Computed values

Compound, Space group, System, Method, Result, experiment
NaFe2SbO6, Pbcm, -, r2SCAN+U, calculated minimum vertical gap between the valence and conduction bands 2.30 eV, -
ScAlNb2N4, P-3m1, -, DFT-HSE06, calculated minimum vertical gap between the valence and conduction bands 1.01 eV, -
CaLu₂(NO₃)₈, #82, -, DFT-HSE06, calculated minimum vertical gap between the valence and conduction bands 5.75 eV; ρ_calc 2.14 g/cm3; E_hull (compound itself excluded from the hull) 6 meV/atom, -
NiGe₂O₅, #194, -, r2SCAN+U, calculated minimum vertical gap between the valence and conduction bands 1.01 eV, -
rock-salt SrTe, #225, -, DFT-HSE06, calculated minimum vertical gap between the valence and conduction bands 3.29 eV, smallest direct gap 3.6 eV (optical spectroscopy)
Nb₂MoO₆, #33, -, DFT-r2SCAN, calculated minimum vertical gap between the valence and conduction bands 0.42 eV, -
FeIn₂Se₄, #82, -, r2SCAN+rVV10, calculated minimum vertical gap between the valence and conduction bands 0.77 eV, -
RuNF2, P21/c, -, r2SCAN+rVV10, calculated minimum vertical gap between the valence and conduction bands 1.28 eV, -
InSbO3, C2/c, -, r2SCAN+rVV10, calculated minimum vertical gap between the valence and conduction bands 2.56 eV, -
Y₂SbTeCl, #160, -, DFT-HSE06, calculated minimum vertical gap between the valence and conduction bands 2.01 eV; calculated E_gap with SO coupling 0.81 eV, -
Y₄C₂SBrCl, #186, -, DFT-HSE06, calculated minimum vertical gap between the valence and conduction bands 1.32 eV, -
Fe₃Ga₅O₁₂, #4, -, DFT-HSE06, calculated minimum vertical gap between the valence and conduction bands 4.08 eV, -
LiGd₂HI₄, #51, -, DFT-HSE06, calculated minimum vertical gap between the valence and conduction bands 0.76 eV, -
La2ZnO4, P21/c, no spin, r2SCAN+rVV10, calculated minimum vertical gap between the valence and conduction bands 3.57 eV, -
ZrTiO₃, #4, -, r2SCAN+U, calculated minimum vertical gap between the valence and conduction bands 0.27 eV, -
Ra₆Bi₂O₁₁, #1, -, DFT-HSE06, calculated minimum vertical gap between the valence and conduction bands 2.91 eV, -